Simulation summary

* LaNi2Sn2 (I4/mmm): PBEsol near-Fermi-level density of states (DOS, window half-width ≈ 0.2 eV) 0.799 states/eV per atom
* InGaAsSb (Pmm2), -0.75% uniaxial strain along [010]: PBEsol a 4.287 Å, lattice parameter b 4.298 Å, c-axis length 6.143 Å, volumetric mass density 5.593 g/cm3, nearest-neighbor distance averaged over all atoms 2.579 Å, minimum first-shell distance around In 2.641 Å
* hexagonal AgInBi₂ (P6̄m2, No. 187): LDA cell volume per atom 27.2 Å³/atom
* β-Fe₂PO₅, -0.5% uniaxial deformation along [110]: PBEsol net magnetization 0.00 μB/atom
* tetragonal CuMnSb (I4̄m2, No. 119), (001) plane strained biaxially by +2%, remaining dimensions unchanged: PBE near-Fermi-level density of states (DOS, window half-width ≈ 0.4 eV) 0.366 states/eV per atom, maximum site-projected spin moment 3.998 μB, strain energy E_s 7.044 meV/atom, average in-plane normal stress (+ tensile, − compressive) 3.062 GPa [expt.: unstrained CuMnSb (F-43m): ordered moment = 3.8 μB (single crystal, for Mn, single-crystal neutron diffraction at low temperature)]
* tetragonal ordered GaP₀.₄As₀.₆ (I4̄m2, No. 119), +1% uniaxial deformation along [100]: PET-OMAD-S+D3(BJ) (machine-learned potential) cell volume per atom 21.1 Å³/atom
* tetragonal ScZnTlC₂ (P4̄m2, No. 115), at p = 10 GPa: PBE a 3.775 Å, c-axis length 5.343 Å, volumetric mass density 7.386 g/cm3, nearest-neighbor distance averaged over all atoms 2.235 Å, minimum first-shell distance around C 2.177 Å, first-shell C bond distance (max.) 2.177 Å
* monoclinic Co₂InCu (Cm, No. 8): PBEsol ⟨d⟩ from the In site to its 12 NNs 2.677 Å
* monoclinic GeSiN₂O (P2₁, No. 4), +2% uniaxial deformation along [010]: PET-OMAD-S (machine-learned potential) strain energy E_s 4.259 meV/atom, axial stress under uniaxial loading (tensile positive) 5.272 GPa
* ZnSnO2, sheet: PBE electron affinity (EA) 2.74 eV
* hexagonal Nb₂CGe (P6₃/mmc, No. 194), using the Nb₂CSn cell parameters: PET-OMat-S (machine-learned potential) (remark: without LO-TO splitting) highest phonon wavenumber at q = 0 (without LO–TO splitting) 551 cm^-1
* monoclinic Al₆N₅P (Cm, No. 8), -2% (001) biaxial strain: PBE a 11.74 Å, lattice parameter b 3.175 Å, c-axis length 7.788 Å, volumetric mass density 3.102 g/cm3, nearest-neighbor distance averaged over all atoms 1.929 Å, minimum first-shell distance around P 2.179 Å
* orthorhombic RbCeOSe (Pmm2, No. 25), +3.6% (001) biaxial strain: PBEsol near-Fermi-level density of states (DOS, window half-width ≈ 0.2 eV) 1.594 states/eV per atom, Fermi-surface average of v_F 0.415 10⁵ m/s, near-E_F spin polarization 97.25 %, maximum site-projected spin moment 0.749 μB, strain energy E_s 12.16 meV/atom, average in-plane normal stress (+ tensile, − compressive) 1.774 GPa
* tetragonal Sr₂HfSnO₆ (P4/mmm, No. 123), at p = 9 GPa: LDA cell volume per atom 12.7 Å³/atom
* InAlAsSb (Pmm2): PBEsol volumetric mass density 6.208 g/cm3, nearest-neighbor distance averaged over all atoms 2.771 Å, a 5.382 Å, lattice parameter b 5.398 Å, c-axis length 3.116 Å, ⟨d⟩ from the As site to its 4 NNs 2.745 Å
* tetragonal WTeO₆ (P4/mmm, No. 123): PBEsol cell volume per atom 13.6 Å³/atom